Relaxed structures from a DFT study of Mo on Pb's site in PbS (Fm-3m)

They can include metastable forms and reference structures, such as a clean host or a free molecule. Learned potentials proposed many of the starting structures, and made any amorphous part.

A periodic cell (MoPb26S27, charge +4), relaxed in r2SCAN+rVV10 with forces of up to 0.13 eV/Å left:
54
Lattice="8.9129 0 -8.9129 0 8.9129 -8.9129 8.9129 8.9129 0" pbc="T T T"
S 8.892 8.903 -15.347
Pb 8.908 11.866 -14.855
S 11.889 11.87 -14.856
S 14.892 14.871 -14.903
Pb 8.913 5.947 -14.837
Pb 14.839 11.917 -14.844
Pb 11.912 14.822 -14.835
S 8.897 5.945 -11.883
Pb 3.006 8.91 -11.914
S 5.949 8.91 -11.887
Pb 8.929 8.917 -11.908
S 11.882 8.915 -11.887
S 8.902 11.876 -11.881
Pb 11.903 11.922 -11.905
S 14.86 11.858 -11.884
Pb 14.838 14.821 -11.908
S 11.842 14.871 -11.857
Mo 8.914 0.01 -8.91
S 8.913 2.428 -8.926
S 5.952 5.942 -8.938
Pb 8.92 5.949 -8.909
S 11.874 5.941 -8.906
Pb 2.995 5.954 -8.919
Pb 14.847 5.955 -8.91
S 2.489 8.905 -8.944
Pb 5.913 8.919 -8.895
S 8.916 8.912 -8.918
Pb 11.914 8.915 -8.929
S 15.351 8.913 -8.903
Pb 2.98 11.862 -8.921
S 5.953 11.88 -8.935
Pb 8.91 11.876 -8.915
S 11.882 11.881 -8.901
Pb 14.839 11.878 -8.914
S 8.916 15.415 -8.919
S 5.985 2.956 -5.981
S 8.93 5.945 -5.963
S 2.968 5.965 -5.952
Pb 2.977 8.913 -5.953
S 5.944 8.914 -5.952
S 8.937 11.877 -5.953
Pb 2.994 3.007 -5.928
Pb 5.929 5.912 -5.926
Pb 8.896 8.915 -5.917
S 11.88 8.918 -5.948
Pb 14.824 8.912 -5.917
Pb 5.921 3.008 -2.999
Pb 2.994 5.91 -2.988
S 5.942 5.955 -2.978
Pb 8.925 5.96 -2.983
Pb 5.945 8.914 -2.978
Pb 8.917 11.875 -2.994
S 2.936 2.953 -2.938
S 8.938 8.914 -2.489

A periodic cell (MoPb26S27, charge +2, atomic moments summing to 1.8 μB), relaxed in r2SCAN+rVV10 with forces of up to 0.12 eV/Å left:
54
Lattice="8.9129 0 -8.9129 0 8.9129 -8.9129 8.9129 8.9129 0" pbc="T T T"
S 8.881 8.893 -15.314
S 11.865 11.854 -14.882
S 14.842 14.865 -14.91
Pb 5.947 8.923 -14.832
Pb 14.872 11.917 -14.829
Pb 11.918 14.844 -14.831
Pb 5.973 5.93 -11.862
S 8.88 5.958 -11.901
Pb 3.001 8.923 -11.886
S 5.923 8.9 -11.907
Pb 8.953 8.943 -11.886
S 11.87 8.901 -11.907
Pb 14.893 8.923 -11.853
S 8.892 11.829 -11.879
S 14.84 11.837 -11.902
Pb 5.964 11.915 -11.873
Pb 11.917 11.918 -11.877
S 11.834 14.864 -11.903
Pb 8.944 2.986 -11.825
Pb 8.948 14.868 -11.836
S 2.517 8.893 -8.953
S 8.9 2.54 -8.932
Pb 6.008 2.984 -8.891
Pb 11.868 2.98 -8.902
Pb 2.984 5.954 -8.896
S 5.931 5.957 -8.949
Pb 8.95 5.991 -8.883
S 11.819 5.953 -8.938
Pb 5.949 8.941 -8.884
S 8.92 8.924 -8.912
Pb 11.913 8.938 -8.912
S 15.276 8.896 -8.91
S 5.952 11.828 -8.938
S 11.834 11.827 -8.927
Pb 8.939 11.992 -8.893
Pb 5.995 14.868 -8.888
S 8.883 15.215 -8.949
S 5.945 2.932 -5.985
Pb 8.933 2.979 -5.967
S 2.939 5.958 -5.979
S 8.893 5.957 -6.012
Pb 2.964 8.921 -5.959
S 5.926 8.901 -5.962
S 11.869 8.907 -5.964
S 8.907 11.829 -5.999
Pb 3.006 3.003 -5.916
Pb 5.972 5.926 -5.911
Pb 0.027 5.955 -5.937
Pb 8.923 8.94 -5.919
S 2.935 2.932 -2.974
Pb 3.01 5.926 -2.95
S 5.915 5.953 -3.003
S 8.919 8.897 -2.556
Mo 8.899 8.899 -0.02

A periodic cell (MoPb26S27), relaxed in r2SCAN+rVV10 with forces of up to 0.15 eV/Å left:
54
Lattice="8.9129 0 -8.9129 0 8.9129 -8.9129 8.9129 8.9129 0" pbc="T T T"
S 8.82 8.893 -15.398
S 11.843 11.881 -14.906
S 14.821 14.859 -14.926
Pb 5.99 8.926 -14.827
Pb 8.975 11.874 -14.822
Pb 14.902 11.912 -14.813
Pb 11.95 14.847 -14.801
S 5.87 8.903 -11.955
S 11.807 8.912 -11.952
S 8.85 5.943 -11.922
S 8.852 11.866 -11.901
S 14.804 11.867 -11.946
S 11.819 14.864 -11.924
Pb 8.965 2.968 -11.807
Pb 5.995 5.967 -11.841
Pb 3.009 8.926 -11.849
Pb 8.994 8.932 -11.799
Pb 14.934 8.924 -11.813
Pb 5.984 11.883 -11.842
Pb 11.938 11.918 -11.845
Pb 8.964 14.885 -11.795
S 8.852 2.483 -8.962
S 5.926 5.931 -8.981
S 11.848 5.929 -8.954
S 2.424 8.897 -9.012
S 15.152 8.893 -8.982
S 5.91 11.852 -8.971
S 8.869 15.302 -8.968
Pb 6.03 2.971 -8.877
Pb 3.015 5.972 -8.853
S 8.917 8.924 -8.923
Pb 12.001 8.92 -8.88
Pb 3.015 11.866 -8.86
Pb 8.989 11.88 -8.856
S 11.837 11.873 -8.949
Pb 6.038 14.874 -8.877
Pb 8.988 6.015 -8.835
Pb 6.035 8.922 -8.842
S 5.91 2.943 -6.011
S 2.92 5.947 -5.995
S 8.87 5.91 -5.991
S 5.884 8.904 -6.013
S 11.811 8.922 -6.025
S 8.874 11.85 -5.973
Pb 3.034 3.002 -5.885
Pb 5.993 5.924 -5.898
Pb 0.074 5.977 -5.913
Pb 3.04 8.915 -5.883
Pb 8.955 8.928 -5.833
S 2.906 2.952 -3.01
S 5.887 5.94 -3.035
Pb 3.023 5.93 -2.926
S 8.839 8.903 -2.715
Mo 8.911 8.91 -0.004

A periodic cell (MoPb26S27, atomic moments summing to 2.2 μB), relaxed in r2SCAN+rVV10:
54
Lattice="8.9129 0 -8.9129 0 8.9129 -8.9129 8.9129 8.9129 0" pbc="T T T"
Pb 11.898 11.876 -17.783
S 8.896 8.911 -15.283
Pb 8.965 11.874 -14.851
S 11.857 11.883 -14.888
S 14.841 14.86 -14.921
Pb 6.016 8.916 -14.85
Pb 11.942 14.856 -14.808
S 8.862 5.95 -11.911
Pb 5.984 5.952 -11.852
S 5.89 8.898 -11.942
Pb 8.953 8.921 -11.866
S 11.811 8.911 -11.907
S 8.865 11.849 -11.914
Pb 5.976 11.881 -11.856
S 14.811 11.86 -11.934
S 11.823 14.861 -11.904
Pb 8.948 2.973 -11.814
Pb 2.987 8.92 -11.817
Pb 11.926 11.896 -11.849
Pb 8.951 14.865 -11.82
S 8.871 2.552 -8.96
S 5.925 5.948 -8.969
S 15.161 8.89 -8.978
S 5.916 11.845 -8.967
S 8.867 15.251 -8.967
Pb 6.021 2.971 -8.888
Pb 2.988 5.976 -8.862
Pb 8.979 5.975 -8.856
S 11.829 5.958 -8.936
S 2.549 8.916 -8.936
Pb 5.967 8.921 -8.883
S 8.906 8.915 -8.928
Pb 11.978 8.921 -8.873
Pb 8.967 11.89 -8.861
S 11.822 11.865 -8.932
Pb 6.011 14.861 -8.884
S 5.932 2.957 -6.008
S 2.942 5.953 -5.976
S 8.897 5.953 -6.004
S 5.924 8.911 -6.02
S 11.84 8.921 -5.99
S 8.9 11.861 -6.006
Pb 3.021 2.983 -5.898
Pb 5.992 5.94 -5.91
Pb 0.057 5.974 -5.933
Pb 3.005 8.919 -5.918
Pb 8.961 8.924 -5.857
Pb 5.986 11.895 -5.91
S 2.909 2.958 -2.987
S 5.895 5.936 -3.023
Pb 5.971 8.915 -2.95
Pb 3.012 5.94 -2.928
S 8.854 8.894 -2.672
Mo 8.894 8.909 -0.025

A periodic cell (MoPb26S27, charge -2), relaxed in r2SCAN+rVV10 with forces of up to 0.14 eV/Å left:
54
Lattice="8.9129 0 -8.9129 0 8.9129 -8.9129 8.9129 8.9129 0" pbc="T T T"
Pb 11.842 11.651 -17.589
Mo 9.847 9.468 -17.325
S 8.849 8.935 -15.216
Pb 11.727 9.121 -14.948
S 14.825 14.852 -14.883
Pb 14.84 11.901 -14.848
S 11.871 12.092 -14.66
Pb 5.941 5.956 -11.871
S 8.88 5.967 -11.894
S 5.945 8.931 -11.917
Pb 8.932 8.934 -11.895
Pb 14.866 8.932 -11.88
Pb 5.923 11.884 -11.854
S 8.901 11.933 -11.891
S 14.86 11.914 -11.947
S 11.855 14.869 -11.858
Pb 8.931 2.962 -11.848
Pb 11.887 5.965 -11.825
S 11.869 8.938 -11.765
Pb 11.912 11.885 -11.803
Pb 8.928 14.92 -11.81
S 8.889 8.748 -9.067
S 3.051 8.696 -9.047
S 14.793 8.84 -8.957
Pb 6.045 8.882 -8.96
S 6.103 11.822 -8.965
S 8.823 2.66 -8.884
S 5.913 5.881 -8.939
Pb 8.932 5.94 -8.91
S 11.816 5.916 -8.889
Pb 11.921 8.866 -8.901
Pb 14.854 11.789 -8.893
Pb 8.932 11.908 -8.892
S 8.876 14.734 -8.894
Pb 11.86 14.715 -8.885
Pb 5.966 14.852 -8.905
S 11.936 11.841 -8.829
Pb 14.835 8.949 -6.05
S 5.907 2.998 -5.954
S 5.956 8.915 -5.973
Pb 8.924 14.874 -5.978
Pb 2.994 3.015 -5.888
Pb 8.923 3.048 -5.943
S 2.911 6.03 -5.95
Pb 5.9 6.006 -5.944
S 8.874 5.971 -5.936
Pb 11.896 6.021 -5.918
Pb 8.9 8.96 -5.906
S 11.902 9.005 -5.907
S 8.849 11.943 -5.905
S 5.923 5.972 -2.985
Pb 11.85 8.941 -3.049
S 8.88 8.969 -3.033
S 2.931 2.985 -2.898

A periodic cell (MoPb26S27, charge -2, atomic moments summing to 3 μB), relaxed in r2SCAN+rVV10:
54
Lattice="8.9129 0 -8.9129 0 8.9129 -8.9129 8.9129 8.9129 0" pbc="T T T"
S 8.952 8.918 -15.225
Pb 6.001 8.911 -14.904
S 14.875 14.86 -14.893
S 11.906 11.877 -14.843
Pb 11.911 14.858 -14.836
Pb 11.884 5.934 -11.87
S 8.873 5.956 -11.894
S 5.939 8.909 -11.894
Pb 8.913 8.921 -11.886
S 11.854 8.914 -11.869
Pb 14.85 8.922 -11.895
S 8.884 11.861 -11.885
Pb 11.876 11.9 -11.881
S 14.835 11.875 -11.908
S 11.854 14.859 -11.872
Pb 14.853 14.861 -11.896
Pb 8.907 2.971 -11.84
Pb 2.929 8.912 -11.834
Pb 8.923 14.858 -11.835
S 5.943 5.958 -8.958
S 15.205 8.898 -8.967
S 8.918 2.554 -8.915
Pb 5.992 2.971 -8.925
Pb 11.84 2.972 -8.909
Pb 8.925 5.941 -8.908
S 11.871 5.963 -8.896
S 2.608 8.922 -8.882
Pb 5.947 8.921 -8.921
S 8.915 8.914 -8.918
Pb 11.893 8.911 -8.903
S 5.947 11.858 -8.946
Pb 8.917 11.89 -8.914
S 11.879 11.866 -8.89
Pb 5.997 14.856 -8.91
Pb 11.856 14.863 -8.903
S 8.905 15.263 -8.929
S 5.969 2.962 -5.972
Pb 8.922 2.968 -5.991
S 8.941 5.957 -5.965
S 5.963 8.914 -5.978
S 11.879 8.916 -5.956
Pb 5.955 11.901 -5.953
S 8.947 11.866 -5.952
Pb 8.93 14.863 -5.977
Pb 2.987 2.969 -5.932
S 2.984 5.949 -5.939
Pb 5.966 5.933 -5.947
Pb 2.988 8.912 -5.93
Pb 8.932 8.912 -5.937
S 2.948 2.962 -2.95
Pb 5.934 2.971 -2.987
S 5.916 5.949 -3.001
S 8.866 8.899 -2.627
Mo 8.91 8.912 -0.008

A periodic cell (MoPb26S27, charge +1, atomic moments summing to 2.6 μB), relaxed in r2SCAN+rVV10 with forces of up to 0.11 eV/Å left:
54
Lattice="8.9129 0 -8.9129 0 8.9129 -8.9129 8.9129 8.9129 0" pbc="T T T"
Pb 11.881 11.871 -17.794
S 8.902 8.895 -15.252
Pb 5.989 8.921 -14.851
Pb 8.954 11.87 -14.866
S 11.86 11.869 -14.884
S 14.842 14.857 -14.919
Pb 11.926 14.858 -14.821
Pb 5.98 5.946 -11.853
S 8.867 5.95 -11.908
S 5.906 8.901 -11.923
Pb 8.949 8.933 -11.886
S 11.823 8.903 -11.886
S 8.873 11.845 -11.901
Pb 5.974 11.893 -11.86
Pb 11.915 11.897 -11.862
S 14.819 11.854 -11.926
S 11.825 14.858 -11.902
Pb 8.942 2.967 -11.811
Pb 2.984 8.921 -11.846
Pb 8.946 14.875 -11.82
S 5.924 5.95 -8.963
S 15.189 8.894 -8.954
S 5.93 11.845 -8.957
S 8.88 15.237 -8.951
S 8.892 2.553 -8.94
Pb 6.023 2.965 -8.894
Pb 2.989 5.971 -8.877
Pb 8.962 6.005 -8.872
S 11.821 5.952 -8.939
S 2.58 8.896 -8.93
Pb 5.949 8.934 -8.888
S 8.914 8.921 -8.919
Pb 11.962 8.932 -8.897
S 11.833 11.85 -8.931
Pb 8.955 11.925 -8.879
Pb 6.013 14.874 -8.89
S 5.937 2.944 -6.001
S 2.939 5.948 -5.98
S 8.891 5.953 -6.01
S 5.948 8.903 -6.006
S 11.858 8.911 -5.977
S 8.899 11.851 -5.998
Pb 3.012 2.985 -5.91
Pb 5.981 5.945 -5.918
Pb 0.046 5.972 -5.932
Pb 2.985 8.922 -5.937
Pb 8.938 8.933 -5.874
Pb 5.974 11.896 -5.921
S 2.917 2.944 -2.981
S 5.9 5.943 -3.018
Pb 5.971 8.92 -2.951
Pb 3.003 5.944 -2.94
S 8.873 8.895 -2.644
Mo 8.904 8.913 -0.015

A periodic cell (MoPb26S27, charge +3, atomic moments summing to 1 μB), relaxed in r2SCAN+rVV10:
54
Lattice="8.9129 0 -8.9129 0 8.9129 -8.9129 8.9129 8.9129 0" pbc="T T T"
Pb 14.876 14.872 -17.819
S 8.897 8.91 -15.322
S 11.896 11.867 -14.854
S 14.89 14.871 -14.901
Pb 14.845 11.908 -14.844
Pb 11.902 14.825 -14.846
S 8.893 5.958 -11.867
S 5.944 8.907 -11.892
Pb 8.934 8.914 -11.907
S 11.889 8.913 -11.889
S 8.902 11.862 -11.857
Pb 11.897 11.905 -11.904
S 14.853 11.858 -11.889
Pb 14.852 14.822 -11.897
Pb 8.923 14.871 -11.867
S 11.845 14.87 -11.856
S 8.914 2.494 -8.919
Pb 5.95 2.964 -8.915
Pb 2.968 5.952 -8.917
S 5.963 5.953 -8.938
Pb 8.92 5.957 -8.911
S 11.857 5.957 -8.908
S 2.51 8.911 -8.935
Pb 5.926 8.914 -8.899
S 8.916 8.915 -8.917
Pb 11.904 8.913 -8.936
S 15.323 8.916 -8.902
S 5.971 11.868 -8.93
Pb 8.913 11.871 -8.919
S 11.865 11.87 -8.9
S 8.915 15.33 -8.919
S 5.984 2.955 -5.982
Pb 8.908 2.957 -5.963
Pb 0.004 5.95 -5.951
S 8.928 5.963 -5.98
Pb 2.965 8.912 -5.953
S 8.936 11.865 -5.973
Pb 5.929 0.001 -5.928
Pb 2.983 3.006 -5.936
Pb 5.934 5.92 -5.93
S 2.975 5.967 -5.948
S 5.941 8.913 -5.949
Pb 8.901 8.914 -5.923
S 11.887 8.918 -5.948
Pb 0.002 2.963 -2.967
Pb 5.933 3.002 -2.99
Pb 2.987 5.921 -2.987
S 5.932 5.959 -2.984
Pb 5.953 8.916 -2.967
Pb 11.903 8.914 -2.993
S 2.939 2.956 -2.937
S 8.933 8.915 -2.52
Pb 2.956 2.957 -0.013
Mo 8.913 8.911 -0.006

A periodic cell (MoPb26S27, charge +4), relaxed in r2SCAN+rVV10 with forces of up to 0.11 eV/Å left:
54
Lattice="8.9129 0 -8.9129 0 8.9129 -8.9129 8.9129 8.9129 0" pbc="T T T"
Mo 8.894 8.92 -17.762
S 8.893 8.911 -15.375
S 14.906 14.876 -14.881
S 11.901 11.874 -14.843
Pb 14.807 11.92 -14.848
Pb 11.893 14.816 -14.848
Pb 17.807 14.847 -14.842
S 8.9 5.962 -11.893
S 5.939 8.916 -11.875
Pb 8.92 8.913 -11.866
S 11.891 8.923 -11.892
Pb 14.866 8.918 -11.875
S 8.906 11.9 -11.871
Pb 11.874 11.91 -11.922
S 14.868 11.872 -11.863
Pb 14.815 14.822 -11.921
S 11.854 14.879 -11.839
S 8.916 2.418 -8.914
S 5.961 5.939 -8.923
S 11.888 5.949 -8.895
Pb 8.882 5.985 -8.922
Pb 14.82 5.96 -8.931
S 2.499 8.917 -8.928
Pb 5.897 8.916 -8.902
S 8.895 8.914 -8.924
Pb 11.846 8.913 -8.938
S 15.372 8.92 -8.868
Pb 8.874 11.843 -8.939
S 5.96 11.89 -8.915
S 11.889 11.9 -8.889
Pb 14.804 11.883 -8.941
Pb 11.881 14.876 -8.935
S 8.926 15.424 -8.922
S 6.001 2.958 -5.962
S 8.939 5.94 -5.965
Pb 2.971 3.013 -5.944
Pb 8.883 2.967 -5.945
Pb 5.896 5.908 -5.935
S 2.982 5.976 -5.938
Pb 2.983 8.91 -5.938
S 5.946 8.916 -5.923
Pb 8.879 8.91 -5.862
S 11.903 8.926 -5.943
Pb 14.803 8.914 -5.902
S 8.945 11.898 -5.944
Pb 5.896 3.009 -3.016
Pb 2.967 5.925 -3.004
S 5.947 5.965 -2.958
Pb 8.9 5.982 -2.989
Pb 11.877 8.915 -2.981
Pb 8.89 11.862 -3.004
S 2.948 2.967 -2.921
S 8.929 8.929 -2.562
Pb 2.951 2.943 -0.03

A periodic cell (MoPb26S27, charge +4), relaxed in r2SCAN+rVV10 with forces of up to 0.14 eV/Å left:
54
Lattice="8.9129 0 -8.9129 0 8.9129 -8.9129 8.9129 8.9129 0" pbc="T T T"
Mo 8.895 8.96 -17.635
S 8.906 8.972 -15.354
S 11.916 11.925 -14.879
Pb 14.813 11.971 -14.876
S 14.923 14.925 -14.907
Pb 14.805 14.857 -11.959
S 8.912 5.986 -11.92
Pb 8.906 8.942 -11.924
S 5.97 8.957 -11.902
S 11.904 8.956 -11.905
S 8.915 11.901 -11.937
Pb 11.878 11.945 -11.945
S 14.874 11.913 -11.899
S 11.875 14.913 -11.863
S 8.942 2.427 -8.974
Pb 8.862 5.997 -8.984
Pb 14.828 6 -8.971
Pb 5.864 8.946 -8.968
S 8.877 8.936 -9.019
Pb 11.822 8.93 -8.989
Pb 8.866 11.854 -8.982
Pb 14.808 11.917 -8.969
Pb 11.878 14.905 -8.986
S 5.968 5.995 -8.947
S 11.911 6 -8.917
S 2.492 8.961 -8.931
S 15.404 8.971 -8.873
S 5.978 11.94 -8.945
S 11.912 11.935 -8.918
S 8.948 15.499 -8.945
Pb 2.991 3.046 -5.974
S 6.006 3.007 -5.992
Pb 8.906 3.072 -5.953
Pb 5.9 5.947 -5.964
Pb 11.901 5.949 -5.969
S 3.003 6.023 -5.967
S 8.959 5.988 -5.981
S 11.93 8.97 -5.969
S 8.956 11.959 -6.009
Pb 8.896 14.849 -5.961
Pb 3.045 8.959 -5.942
S 5.954 8.964 -5.934
Pb 14.777 8.963 -5.922
Pb 8.9 8.944 -5.811
Pb 8.907 11.895 -3.055
S 2.965 3.003 -2.953
Pb 5.906 3.05 -3.039
Pb 2.969 5.958 -3.031
S 5.963 6.003 -2.986
Pb 8.91 6.013 -3.044
Pb 11.857 8.948 -3.018
Pb 5.963 8.955 -3.001
S 8.933 8.961 -2.848
Pb 2.963 2.985 -0.063

A periodic cell (MoPb26S27, charge +3, atomic moments summing to 0.9 μB), relaxed in r2SCAN+rVV10 with forces of up to 0.19 eV/Å left:
54
Lattice="8.9129 0 -8.9129 0 8.9129 -8.9129 8.9129 8.9129 0" pbc="T T T"
Pb 14.872 14.861 -17.804
S 8.907 8.896 -15.319
S 14.888 14.854 -14.878
Pb 5.954 8.902 -14.836
Pb 11.92 8.897 -14.766
S 11.902 11.852 -14.848
Pb 14.858 11.885 -14.834
Pb 11.902 14.806 -14.816
S 8.895 5.95 -11.869
S 5.946 8.89 -11.87
Pb 8.927 8.899 -11.93
S 11.917 8.899 -11.872
S 8.903 11.835 -11.873
S 14.854 11.844 -11.879
Pb 11.903 11.903 -11.9
Pb 14.861 14.806 -11.89
Pb 8.922 14.853 -11.868
Pb 11.923 17.81 -11.932
S 11.855 14.856 -11.842
S 8.908 2.449 -8.924
Pb 5.957 2.941 -8.895
Pb 11.907 3.004 -8.912
S 5.934 5.936 -8.922
S 11.864 5.918 -8.891
Pb 8.926 5.951 -8.92
Mo 0.199 8.902 -8.91
S 2.508 8.897 -8.89
Pb 5.951 8.903 -8.896
S 8.835 8.893 -8.926
Pb 12.06 8.899 -8.912
S 15.015 8.898 -8.89
Pb 8.918 11.831 -8.926
S 5.933 11.853 -8.917
S 11.868 11.875 -8.887
Pb 11.913 14.792 -8.907
S 8.905 15.358 -8.923
S 5.985 2.941 -5.96
Pb 8.914 2.949 -5.977
S 8.935 5.964 -5.992
Pb 8.898 8.9 -5.984
S 8.943 11.84 -5.987
Pb 8.922 14.842 -5.966
Pb 2.99 2.996 -5.903
Pb 5.946 5.91 -5.918
S 2.986 5.95 -5.939
S 5.93 8.895 -5.946
S 11.884 8.902 -5.912
Pb 5.944 2.988 -2.98
Pb 2.988 5.895 -2.986
S 5.935 5.939 -2.973
Pb 8.918 11.861 -2.96
S 2.948 2.937 -2.923
Pb 5.969 8.9 -2.933
S 8.955 8.895 -2.464

A periodic cell (MoPb63S64, charge +2, atomic moments summing to 1.8 μB), relaxed in r2SCAN+rVV10:
128
Lattice="-11.8838 0 11.8838 0 11.8838 11.8838 -11.8838 11.8838 0" pbc="T T T"
S -11.87 11.891 2.59
Pb -5.917 2.988 2.999
S -2.945 2.971 2.968
S -5.926 5.95 2.983
Pb -2.959 5.948 2.996
Pb -8.887 5.956 3.002
S -8.896 8.922 2.983
Pb -5.932 8.916 2.997
Pb -11.863 8.952 2.971
Pb -14.803 11.892 2.971
Pb -8.925 11.895 2.974
Pb -11.862 14.831 2.974
S -11.867 8.932 5.943
S -14.831 11.891 5.942
S -8.905 11.892 5.949
S -11.867 14.85 5.943
Pb -8.891 2.989 5.961
S -5.925 2.973 5.958
S -2.952 5.948 5.956
Pb -11.867 5.95 5.957
S -8.899 5.95 5.957
Pb -5.927 5.955 5.956
Pb -14.843 8.912 5.956
Pb -8.891 8.915 5.956
S -5.928 8.927 5.955
Pb -2.963 8.915 5.959
Pb -17.808 11.891 5.959
Pb -11.867 11.892 6.037
Pb -14.844 14.87 5.954
Pb -11.868 2.947 8.942
S -8.907 2.972 8.945
Pb -5.935 2.984 8.917
Pb -14.846 5.944 8.915
S -11.868 5.938 8.947
Pb -8.896 5.947 8.916
S -5.927 5.947 8.932
Pb -2.964 5.956 8.912
Pb -17.815 8.914 8.918
S -14.844 8.927 8.932
Pb -11.87 8.89 8.9
S -8.9 8.922 8.941
Pb -5.92 8.916 8.915
S -2.952 8.926 8.937
Pb -20.813 11.893 8.945
S -17.818 11.89 8.937
Pb -14.871 11.891 8.893
S -11.87 11.89 8.904
Pb -8.872 11.89 8.901
S -5.918 11.892 8.941
S -14.846 14.859 8.929
Pb -11.871 14.893 8.898
S -8.902 14.86 8.938
S -11.867 17.844 8.949
S -11.867 2.513 11.899
Pb -14.815 2.954 11.9
S -14.821 5.909 11.9
S -8.911 5.912 11.9
Pb -17.809 5.95 11.9
Pb -11.867 6.026 11.899
Pb -20.806 8.946 11.902
S -17.846 8.931 11.898
Pb -14.866 8.886 11.897
S -11.869 8.877 11.9
Pb -8.868 8.888 11.9
S -5.887 8.93 11.901
Mo -23.753 11.888 11.899
S -21.245 11.891 11.897
Pb -17.732 11.893 11.9
S -14.874 11.887 11.896
Pb -11.866 11.892 11.9
S -8.856 11.891 11.904
Pb -6.002 11.89 11.901
S -2.493 11.893 11.906
Pb -20.804 14.837 11.903
S -5.888 14.849 11.901
S -17.846 14.854 11.898
Pb -14.867 14.894 11.897
S -11.866 14.904 11.899
Pb -8.866 14.896 11.9
Pb -17.809 17.833 11.9
Pb -11.869 17.754 11.899
S -14.821 17.872 11.899
S -8.916 17.87 11.9
Pb -14.811 20.833 11.898
S -11.866 21.263 11.899
S -11.866 17.843 14.849
S -11.867 5.941 14.853
S -14.834 8.922 14.859
Pb -11.866 8.889 14.902
S -8.893 8.922 14.866
S -17.814 11.891 14.86
Pb -14.862 11.891 14.898
S -11.864 11.89 14.899
Pb -8.862 11.89 14.907
S -5.916 11.892 14.861
S -20.78 14.859 14.864
Pb -17.817 14.866 14.88
S -14.836 14.859 14.858
Pb -11.867 14.893 14.902
S -8.892 14.854 14.865
Pb -20.77 17.827 14.887
S -17.81 17.831 14.866
Pb -14.842 17.837 14.881
Pb -17.802 20.795 14.885
S -14.828 20.812 14.854
Pb -17.809 11.891 17.842
Pb -11.866 11.891 17.763
Pb -20.774 14.867 17.838
S -17.811 14.856 17.84
Pb -14.845 14.868 17.845
Pb -23.751 17.833 17.842
S -20.783 17.831 17.841
Pb -17.81 17.83 17.84
S -14.837 17.833 17.84
Pb -20.772 20.794 17.844
S -17.808 20.809 17.843
S -11.867 8.932 17.859
S -14.828 11.891 17.854
S -8.905 11.892 17.857
S -11.867 14.848 17.856
Pb -14.805 11.892 20.831
Pb -17.801 14.868 20.8
S -14.837 14.859 20.818
Pb -20.777 17.836 20.801
S -17.811 17.834 20.815
Pb -23.754 20.837 20.828
S -20.79 20.812 20.831
S -11.86 11.892 21.207

A periodic cell (MoPb63S64, charge +1, atomic moments summing to 2.6 μB), relaxed in r2SCAN+rVV10:
128
Lattice="-11.8838 0 11.8838 0 11.8838 11.8838 -11.8838 11.8838 0" pbc="T T T"
S -11.861 11.893 2.607
Pb -5.909 2.982 3.002
S -2.939 2.973 2.991
S -5.913 5.95 2.993
Pb -8.881 5.955 3.002
S -8.89 8.926 2.993
Pb -5.917 8.92 3.002
Pb -11.853 8.954 2.966
Pb -14.792 11.892 2.965
Pb -8.881 2.982 5.973
S -5.915 2.973 5.968
S -8.89 5.95 5.97
Pb -11.855 5.953 5.971
Pb -5.914 5.951 5.969
S -2.938 5.95 5.968
Pb -14.829 8.92 5.965
S -11.857 8.933 5.958
Pb -8.881 8.92 5.966
S -5.914 8.926 5.968
Pb -17.796 11.893 5.971
S -14.818 11.893 5.956
Pb -11.855 11.893 6.038
S -8.9 11.892 5.958
Pb -14.83 14.866 5.964
S -11.858 14.852 5.958
S -8.891 2.973 8.944
Pb -14.828 5.947 8.938
Pb -8.883 5.946 8.94
S -5.915 5.95 8.945
Pb -17.802 8.92 8.937
S -14.827 8.924 8.94
Pb -11.856 8.894 8.915
S -8.887 8.922 8.941
Pb -5.911 8.921 8.937
S -2.94 8.927 8.943
S -17.811 11.892 8.948
Pb -14.857 11.894 8.909
S -11.86 11.892 8.902
Pb -8.855 11.893 8.912
Pb -17.802 14.866 8.936
S -14.827 14.862 8.939
Pb -11.856 14.894 8.915
S -8.888 14.863 8.941
Pb -14.829 17.839 8.937
Pb -11.858 2.95 8.976
S -11.857 5.942 8.955
Pb -20.801 11.893 8.974
S -5.911 11.893 8.951
S -11.857 17.842 8.955
S -11.858 2.594 11.909
Pb -14.791 2.95 11.908
S -14.812 5.942 11.91
S -8.899 5.941 11.911
Pb -17.795 5.953 11.911
Pb -11.854 6.014 11.912
S -17.809 8.933 11.91
Pb -14.851 8.894 11.911
S -11.858 8.883 11.909
Pb -8.856 8.895 11.914
S -5.908 8.934 11.91
Pb -20.801 8.954 11.913
Mo -23.743 11.891 11.907
S -21.159 11.892 11.905
Pb -17.729 11.893 11.911
S -14.865 11.892 11.907
Pb -11.846 11.898 11.92
S -8.853 11.893 11.908
Pb -5.978 11.893 11.911
S -2.569 11.892 11.909
Pb -20.803 14.832 11.911
S -17.809 14.852 11.908
Pb -14.851 14.894 11.911
S -11.857 14.902 11.909
Pb -8.857 14.894 11.913
S -5.908 14.851 11.91
Pb -17.798 17.834 11.911
S -14.812 17.842 11.909
Pb -11.854 17.777 11.912
S -8.899 17.843 11.911
Pb -14.79 20.837 11.909
S -11.856 21.183 11.909
Pb -20.801 11.892 14.849
Pb -23.739 14.833 14.848
Pb -14.827 5.946 14.884
S -11.856 5.942 14.867
S -14.825 8.922 14.879
Pb -11.852 8.895 14.91
S -8.884 8.922 14.883
S -17.808 11.892 14.866
Pb -14.854 11.893 14.912
S -11.859 11.893 14.914
Pb -8.853 11.894 14.913
S -5.907 11.892 14.869
S -20.774 14.857 14.876
Pb -17.801 14.865 14.885
S -14.826 14.863 14.879
Pb -11.853 14.894 14.909
S -8.885 14.863 14.881
Pb -20.765 17.829 14.885
S -17.797 17.835 14.877
Pb -14.827 17.839 14.884
S -11.855 17.843 14.867
Pb -17.792 20.803 14.886
S -14.822 20.811 14.875
Pb -11.855 11.893 17.788
Pb -20.766 14.864 17.849
Pb -14.83 8.921 17.855
S -11.856 8.933 17.859
Pb -17.799 11.892 17.851
S -14.815 11.892 17.856
S -8.897 11.892 17.859
S -17.799 14.859 17.852
Pb -14.831 14.865 17.855
S -11.857 14.851 17.858
Pb -23.739 17.834 17.853
S -20.774 17.834 17.854
Pb -17.797 17.834 17.853
S -14.822 17.834 17.852
Pb -20.765 20.803 17.858
S -17.798 20.811 17.852
Pb -17.795 14.865 20.819
S -14.824 14.859 20.826
Pb -20.766 17.839 20.823
S -17.799 17.834 20.829
S -20.775 20.811 20.829
Pb -14.795 11.893 20.855
Pb -23.741 20.837 20.86
S -11.858 11.892 21.198
